r²SCAN predicts that monoclinic MgSb$_2$As$_2$ (No. 14) has a density of 5.10 g/cm³, an energy above competing phases of 36 meV/atom and a cohesive energy of 2.75 eV/atom.

r²SCAN predicts that rhombohedral IrInF$_6$ (No. 148) has a magnetic moment of 0.00 μB per atom.

GGA-PBE predicts that MgHf2N2Se2 (R-3m) has a formation energy of -1.48 eV per atom.

r²SCAN gives cubic Co$_2$VTa (No. 225) a volume of 13.3 Å³ per atom.

DD-r2SCANH with spin-orbit coupling gives monoclinic CuAgSiS$_3$ (No. 9) a calculated band gap of 2.84 eV.

r2SCAN+rVV10 predicts that rock-salt CaTe (Fm-3m) has a volume of 32.0 Å³ per atom. Experimentally, it has a volume of 31.93 Å³/atom (diffraction).

r²SCAN predicts that Cs2MgSn (P3121) has a density of 3.43 g/cm³, an energy above competing phases of 80 meV/atom and a cohesive energy of 1.76 eV/atom.

r²SCAN gives orthorhombic CoAsTe (No. 61) a volume of 18.2 Å³ per atom.

r²SCAN predicts that cubic AlNiFe$_2$ (No. 216) has a density of 7.07 g/cm³, an energy above competing phases of 50 meV/atom, a cohesive energy of 4.68 eV/atom and a states at Fermi level of 0.31 per eV per atom.

GGA-PBEsol predicts that hexagonal PbTl$_2$Rh$_3$ (No. 191) has a magnetic moment of 0.00 μB per atom.

r2SCAN+rVV10 gives HgZn3 (R-3m) a formation energy of 0.12 eV per atom.

GGA-PBE gives rhombohedral BeCo$_2$Zr (No. 166) a density of 6.79 g/cm³, an energy above competing phases of 150 meV/atom, a cohesive energy of 5.16 eV/atom and a states at Fermi level of 1.26 per eV per atom.